Computed values

[PET-MAD-S 1.6 (machine-learned potential)] ordered GaP0.5As0.5 in Pmn21, uniaxial [010] strain of +2.4%: volume = 21.7 Å³/atom
[PBEsol] Au6CSi2 in P-62m, 12 GPa: volume = 14.7 Å³/atom
[PET-OMAD-S+D3(BJ) (machine-learned potential)] ordered InSe0.5S0.5 in R3m: volume = 25.9 Å³/atom
[MACE-MPA-0 (machine-learned potential)] ZnGeO3 ilmenite: volume = 10.3 Å³/atom
[PW91] AlTi4CN4 in R3m: volume = 9.6 Å³/atom
[PET-OMAD-S (machine-learned potential)] AlIn3P2As2 in C2: volume = 25.3 Å³/atom
[PBE] Ge2SbAuTe5 in P3m1, +1% biaxial strain in the (0001) plane: volume = 28.2 Å³/atom
[PBE+D3] HgBa in Pm-3m: volume = 35.7 Å³/atom
[PBE] Na5In3O4 in P2: volume = 19.6 Å³/atom
[PET-MAD-S 1.6 (machine-learned potential)] Mo3Mn3Pt2 in P-6m2, +2.4% uniaxial strain along [1-100]: volume = 13.9 Å³/atom
[AM05] cubic BP: volume = 11.8 Å³/atom; vs measured: volume 11.68 Å³/atom (diffraction)
[SevenNet-0+D3(BJ) (machine-learned potential)] Ga4TeSe2S in P3m1, P3m1 ordered phase, 25% dissimilar pairs: volume = 24.9 Å³/atom
[r2SCAN] NiSb2 in Pnnm, +1.6% equibiaxial strain in (010): volume = 21.7 Å³/atom; vs measured: unstrained NiSb2 (Pnnm): volume 20.95 Å³/atom (diffraction)
[revTPSS] B1 InP: volume = 20.6 Å³/atom; vs measured: InP (F-43m): volume 25.41 Å³/atom (diffraction)
[PBEsol] NbTi2N3 in Immm: volume = 9.7 Å³/atom
[PET-OMat-S (machine-learned potential)] TiSi2O6 in C2: volume = 15.4 Å³/atom
[PET-MAD-S 1.6 (machine-learned potential)] Li2Na2TeSe3 in P3m1, 1 GPa: volume = 22.9 Å³/atom
[PBEsol] AlMn2Y2Sb in Amm2: volume = 20.3 Å³/atom
[r2SCAN] TaVO5 in I4mm: volume = 17.0 Å³/atom; vs measured: TaVO5 (Pnma): volume 16.19 Å³/atom (diffraction)
[MACE-MPA-0 (machine-learned potential)] orthorhombic ZnGeN2 in Pna21, +1.5% biaxial strain in the (001) plane: volume = 12.1 Å³/atom; vs measured: unstrained ZnGeN2 (Pna21): volume 11.40 Å³/atom (diffraction)
[MACE-MPA-0+D3(BJ) (machine-learned potential)] ordered In0.6Al0.4Sb in I-4m2: volume = 32.2 Å³/atom
[LDA] In2ScYN4 in Cm: volume = 12.4 Å³/atom
[PBEsol] InAgPdCo in F-43m, 4 GPa: volume = 15.1 Å³/atom
[PBEsol] Cu3Co7 in Amm2: volume = 10.6 Å³/atom
[PET-OMat-S (machine-learned potential)] C11b NbSi2 in I4/mmm, +1% biaxial strain in the (001) plane: volume = 15.1 Å³/atom; vs measured: unstrained NbSi2 (P6222): volume 14.60 Å³/atom (diffraction)
[PET-OMat-S (machine-learned potential)] GaIn5NAs5 in Cm: volume = 26.0 Å³/atom
[PET-OMat-S (machine-learned potential)] ZnTi4SiC2 in P-6m2: volume = 13.4 Å³/atom
[PBE] CuOsZr2 in P4/mmm, uniaxial [110] strain of +1.6%: volume = 17.7 Å³/atom
[BKS (force field)] alpha-cristobalite SiO2: volume = 13.2 Å³/atom; vs measured: volume 14.11 Å³/atom (10 K, diffraction)
[MACE-MPA-0 (machine-learned potential)] MgGeN2 in R3m, +1.5% equibiaxial strain in (0001): volume = 12.8 Å³/atom
[PBEsol] Ni3Ru3Fe2 in Pmmm, uniaxial [010] strain of +2.4%: volume = 11.8 Å³/atom
[MACE-MPA-0 (machine-learned potential)] Ta2CuHgO6 in R32: volume = 12.3 Å³/atom